First-principles data

crystal & space group & method & remark & result & measured \\
\hline
monoclinic mercury(I) tungstate (Hg$_{2}$WO$_{4}$) & C2/c & r²SCANh & - & calculated smallest valence-to-conduction band separation at the same k-point 2.96 eV; calculated fundamental gap including spin–orbit effects 2.81 eV; theoretical density 9.44 g/cm3; ΔE vs. competing phases -35 meV/atom & - \\
α-palladous chloride & - & HSE06 & - & calculated smallest valence-to-conduction band separation at the same k-point 2.86 eV & - \\
monoclinic Mg$_{3}$Al$_{2}$Sb$_{4}$ & C2/c & HSE06 & - & calculated smallest valence-to-conduction band separation at the same k-point 1.14 eV; theoretical density 4.07 g/cm3 & - \\
monoclinic BeSnSiO$_{5}$ & P2$_{1}$/m & HSE06 & - & calculated smallest valence-to-conduction band separation at the same k-point 4.93 eV; calculated fundamental gap including spin–orbit effects 4.89 eV & - \\
Pd3P4S2 & Pbca & HSE06 & - & calculated smallest valence-to-conduction band separation at the same k-point 1.62 eV & - \\
monoclinic Ag$_{4}$HgP$_{12}$ & P2$_{1}$/c & r2SCAN & - & calculated smallest valence-to-conduction band separation at the same k-point 1.04 eV & - \\
tetragonal PtGe$_{2}$O$_{6}$ & P4$_{2}$/mnm & HSE06 & - & calculated smallest valence-to-conduction band separation at the same k-point 3.37 eV & - \\
orthorhombic indium(II) sulfide & - & HSE06 & - & calculated smallest valence-to-conduction band separation at the same k-point 2.44 eV & smallest direct gap 2.58 eV (orthorhombic, single crystal, 10 K, optical absorption) \\
Bi3Cu9Cd3SnS13 & R3 & HSE06 & - & calculated smallest valence-to-conduction band separation at the same k-point 2.03 eV; theoretical density 5.62 g/cm3; ΔE vs. competing phases 22 meV/atom & - \\
tetragonal praseodymium vanadate & I4$_{1}$/amd & r²SCAN+U & 4f levels left out & calculated smallest valence-to-conduction band separation at the same k-point 3.42 eV & band gap 3.06 eV (optical absorption) \\
HfLaN$_2$O$_4$SrTa & P2$_1$ & HSE06 & - & calculated smallest valence-to-conduction band separation at the same k-point 3.51 eV; theoretical density 8.38 g/cm3 & - \\
triclinic (NH$_{4}$)$_{2}$K$_{10}$NaZn$_{6}$RhF$_{28}$ & P1 & HSE06 & - & calculated smallest valence-to-conduction band separation at the same k-point 4.59 eV; calculated fundamental gap including spin–orbit effects 4.50 eV & - \\
cubic CdIn$_{6}$Sb$_{4}$Se$_{4}$ & F-43m & HSE06 & - & calculated smallest valence-to-conduction band separation at the same k-point 0.22 eV & - \\
Na9RhSi6O18 & R3 & HSE06 & - & calculated smallest valence-to-conduction band separation at the same k-point 2.50 eV; calculated fundamental gap including spin–orbit effects 2.51 eV & - \\
rhombohedral MgGa$_{12}$O$_{19}$ & R-3 & HSE06 & - & calculated smallest valence-to-conduction band separation at the same k-point 4.17 eV; calculated fundamental gap including spin–orbit effects 4.14 eV & - \\
tetragonal K(BF$_{4}$)Xe$_{2}$ & I-4 & HSE06 & - & calculated smallest valence-to-conduction band separation at the same k-point 7.79 eV; calculated fundamental gap including spin–orbit effects 7.35 eV & - \\
PbSn3Se4 & Pm & HSE06 & - & calculated smallest valence-to-conduction band separation at the same k-point 1.33 eV & - \\
CaHfS3 & Pnma & HSE06 & - & calculated smallest valence-to-conduction band separation at the same k-point 2.32 eV & - \\
cubic Pd$_{6}$TeO$_{8}$ & Fm-3m & HSE06 & - & calculated smallest valence-to-conduction band separation at the same k-point 1.43 eV & - \\
Ag2Zn2Fe(PO4)3 & C2/c & r²SCAN+U & - & calculated smallest valence-to-conduction band separation at the same k-point 1.20 eV & - \\
tetragonal Cd$_{4}$SnAs$_{2}$Se$_{3}$ & I-4m2 & HSE06 & - & calculated smallest valence-to-conduction band separation at the same k-point 0.57 eV & - \\
cubic tetraphosphorus hexasulfide (P$_{4}$S$_{6}$) & F-43m & HSE06 & - & calculated smallest valence-to-conduction band separation at the same k-point 2.79 eV & - \\
KLiTe & P63/mmc & HSE06+D3 & - & calculated smallest valence-to-conduction band separation at the same k-point 3.55 eV; theoretical density 3.40 g/cm3 & - \\
trigonal ScGa$_{3}$S$_{6}$ & P-31c & r2SCAN & - & calculated smallest valence-to-conduction band separation at the same k-point 2.57 eV & - \\
monoclinic Sr$_{2}$PbZrO$_{6}$ & P2$_{1}$/c & r2SCAN & - & calculated smallest valence-to-conduction band separation at the same k-point 3.01 eV & - \\
wolframite-type ferrous molybdate & - & r²SCAN+U & - & calculated smallest valence-to-conduction band separation at the same k-point 0.32 eV & - \\
triclinic copper(II) titanate (CuTiO$_{3}$) & P-1 & r²SCAN+U & - & calculated smallest valence-to-conduction band separation at the same k-point 2.13 eV & - \\
triclinic SrCo$_{2}$(AsO$_{4}$)$_{2}$ & P-1 & r²SCAN+U & - & calculated smallest valence-to-conduction band separation at the same k-point 3.21 eV & - \\
cubic LuAuSi & F-43m & HSE06 & - & calculated smallest valence-to-conduction band separation at the same k-point 1.38 eV & - \\
SrTb2S4 & Pnma & HSE06 & 4f levels left out & calculated smallest valence-to-conduction band separation at the same k-point 2.61 eV; calculated fundamental gap including spin–orbit effects 2.59 eV & band gap 2.88 eV (orthorhombic) \\
BaSrLa4Be2O10 & P21 & HSE06 & - & calculated smallest valence-to-conduction band separation at the same k-point 5.29 eV & - \\
tetragonal ordered Hg$_{0.5}$Zn$_{0.5}$SiP$_{2}$ & I-4 & HSE06 & - & calculated smallest valence-to-conduction band separation at the same k-point 2.22 eV; calculated fundamental gap including spin–orbit effects 2.18 eV; theoretical density 4.62 g/cm3; ΔE vs. competing phases 5 meV/atom & - \\